{"formula": "Ti2PtPdSi4", "sg": "Pm", "xc": "WC", "near-Fermi-level density of states (DOS, window half-width ≈ 0.2 eV) [states/eV per atom]": 0.437}
{"formula": "HfMoS4", "sg": "C2/m", "xc": "PBE+D3(BJ)", "crystallographic density Dx [g cm⁻³]": 5.926, "average nearest-neighbor distance ⟨dNN⟩ [Å]": 2.452, "cell parameter a [Å]": 12.79, "lattice parameter b [Å]": 3.365, "c-axis length [Å]": 5.862, "interaxial angle β in the conventional cell [degrees]": 116.6}
{"formula": "LaAgTi2O6", "sg": "P4/mmm", "case": "+2.4% (001) biaxial strain", "xc": "DFT (PBEsol)", "V/N [Å^3/atom]": 11.9}
{"formula": "NbRuCo2", "sg": "Pmm2", "case": "+1% strain applied along the [100] axis", "xc": "DFT (PBEsol)", "near-Fermi-level density of states (DOS, window half-width ≈ 0.4 eV) [states/eV per atom]": 1.074, "total energy per atom referenced to zero strain [meV atom⁻¹]": 0.746, "applied uniaxial stress (σ > 0 for tension) [GPa]": 2.233}
{"formula": "SiGe5N8", "sg": "Pm", "case": "+1.5% uniaxial strain along [001], other dimensions held", "xc": "HSE06@PBE", "calculated Eg (direct) [eV]": 3.835}
{"formula": "Zr5Al2C3", "sg": "R-3m", "case": "+3% strain applied along the [11-20] axis", "xc": "DFT (r2SCAN)", "near-Fermi-level density of states (DOS, window half-width ≈ 0.2 eV) [states/eV per atom]": 0.279, "total energy per atom referenced to zero strain [meV atom⁻¹]": 12.27, "applied uniaxial stress (σ > 0 for tension) [GPa]": 7.693}
{"formula": "CsFeBr4", "sg": "P4/mmm", "xc": "hybrid DFT (HSE06)", "calculated bandgap [eV]": 1.73}
{"formula": "CdMnTe2", "sg": "Cmmm", "case": "-2% biaxial strain in the (100) plane", "xc": "DFT (PBE)", "cell parameter a [Å]": 8.257, "lattice parameter b [Å]": 11.72, "c-axis length [Å]": 4.277, "crystallographic density Dx [g cm⁻³]": 6.779, "average nearest-neighbor distance ⟨dNN⟩ [Å]": 2.925}
{"formula": "Pb4Te3Se", "case": "free-standing 2D crystal", "xc": "HSEsol", "remark": "doubtful", "electron affinity (EA) [eV]": 3.41}
{"formula": "Sr2HfZrO6", "sg": "I4/m", "xc": "DFT (PBE)", "cell parameter a [Å]": 5.799, "c-axis length [Å]": 8.373, "crystallographic density Dx [g cm⁻³]": 6.381, "average nearest-neighbor distance ⟨dNN⟩ [Å]": 2.200, "shortest Zr nearest-neighbour distance [Å]": 2.099, "d_max from Zr to its first coordination shell [Å]": 2.107}
{"formula": "ZrMoS4", "sg": "P-6m2", "case": "-2.4% (0001) biaxial strain", "xc": "r²SCAN+rVV10", "remark": "without LO-TO splitting", "highest optical phonon frequency at Γ [1/cm]": 448}
{"formula": "w-BN", "sg": "P63mc", "xc": "GW (G0W0 from PBE)", "calculated Eg (direct) [eV]": 10.11, "measured": "BN (hexagonal (layered), P63/mmc): smallest direct gap 6.42 eV (film, 300 K, photocurrent excitation spectroscopy)"}
{"formula": "FeTaP2I2", "sg": "P-6m2", "case": "-1.6% biaxial strain in the (0001) plane", "xc": "PBE+D3(BJ)", "cell parameter a [Å]": 3.375, "c-axis length [Å]": 12.02, "crystallographic density Dx [g cm⁻³]": 7.735, "average nearest-neighbor distance ⟨dNN⟩ [Å]": 2.539, "shortest Fe nearest-neighbour distance [Å]": 2.265, "d_max from Fe to its first coordination shell [Å]": 2.265}
{"formula": "CdZn2Te3", "sg": "I-4m2", "xc": "r²SCAN+D3(BJ)-ATM", "wavenumber of the lowest-lying optical phonon at the Brillouin zone centre (negative if imaginary) [1/cm]": 40.41}
{"formula": "CdZn2S3", "sg": "P3m1", "case": "-1.2% strain applied along the [1-100] axis", "xc": "DFT (PBE)", "conduction-band effective mass [m0]": 0.15}
{"formula": "RuVO4", "sg": "Cmmm", "case": "fixed RuNbO4 cell", "xc": "DFT (PBE)", "near-Fermi-level density of states (DOS, window half-width ≈ 0.2 eV) [states/eV per atom]": 0.834, "spin polarisation of the electronic states near the Fermi level [%]": 8.61, "maximum local spin moment [μ_B]": 0.699}
{"formula": "YBaCuFeO5", "sg": "P4mm", "case": "+3% strain along [001], no Poisson relaxation", "xc": "DFT-LDA", "remark": "doubtful", "near-Fermi-level density of states (DOS, window half-width ≈ 0.2 eV) [states/eV per atom]": 0.357}
{"formula": "GeSnSSe", "sg": "R3m", "case": "+1% (0001) biaxial strain", "xc": "DFT-LDA", "V/N [Å^3/atom]": 22.5}
{"formula": "TiSiC2", "sg": "P63mc", "xc": "DFT-LDA", "remark": "doubtful", "hole effective mass (harmonic mean over directions) [m0]": 1.550}
{"formula": "NiAs-type CrTe", "case": "ferromagnetic configuration", "xc": "DFT (PBE)", "net magnetic moment μ [μB/atom]": 1.78, "measured": "CrTe (hexagonal pyrrhotite structure, P63/mmc): saturation moment per atom 1.2 μB (0 K)"}
{"formula": "BaCrO3", "sg": "Pm-3m", "case": "fixed BaMoO3 cell", "xc": "hybrid DFT (HSE06)", "maximum local spin moment [μ_B]": 2.413}
{"formula": "KNa4CuSb2", "sg": "R-3m", "xc": "DFT (r2SCAN)", "calculated bandgap [eV]": 0.95}
{"formula": "Sc2ZnSi", "sg": "P4/mmm", "case": "6 GPa", "xc": "DFT (PBEsol)", "near-Fermi-level density of states (DOS, window half-width ≈ 0.2 eV) [states/eV per atom]": 0.620, "mean magnitude of the group velocity on the Fermi surface [10⁵ m/s]": 2.944}
{"formula": "face-centered cubic Ta", "xc": "DFT (PBEsol)", "crystallographic density Dx [g cm⁻³]": 16.52, "average nearest-neighbor distance ⟨dNN⟩ [Å]": 2.952, "cell parameter a [Å]": 4.174, "average distance from the Ta site to its 12 nearest neighbors [Å]": 2.952, "measured": "Ta (Im-3m): density 16.6 g/cm³ (bulk)"}